How well do first-principles methods describe Na2HgO2 (I4/mmm)?

Volume
- calculated, PET-OMat-S (machine-learned potential): 16.13 Å³/atom
- calculated, PET-OMAD-S+D3(BJ) (machine-learned potential): 14.65 Å³/atom
- calculated, DFT-r2SCAN: 15.26 Å³/atom
- calculated, DFT-HSE06: 15.63 Å³/atom
- calculated, MACE-MPA-0 (machine-learned potential): 16.36 Å³/atom
- calculated, PBE+D3: 15.75 Å³/atom
- calculated, SevenNet-0 (machine-learned potential): 16.23 Å³/atom
- calculated, rev-vdW-DF2: 15.57 Å³/atom
- calculated, DFT-PBE: 16.19 Å³/atom
- calculated, PET-OMAD-S (machine-learned potential): 15.44 Å³/atom
- calculated, DFT-PBEsol: 15.43 Å³/atom
- calculated, PBE+D3(BJ): 15.39 Å³/atom
- calculated, DFT (LDA): 14.23 Å³/atom
- calculated, r2SCANh: 15.18 Å³/atom
- measured: 15.58 Å³/atom (diffraction)
- measured: 15.49 Å³/atom (diffraction)

Lattice constant a
- calculated, DFT-r2SCAN: 3.381 Å
- calculated, DFT-PBE: 3.468 Å
- calculated, DFT-PBEsol: 3.4 Å
- measured: 3.42 Å
- measured: 3.413 Å (diffraction)

Lattice constant c
- calculated, DFT-PBE: 13.48 Å
- calculated, DFT-PBEsol: 13.35 Å
- calculated, DFT-r2SCAN: 13.35 Å
- measured: 13.32 Å (diffraction)
- measured: 13.3 Å (diffraction)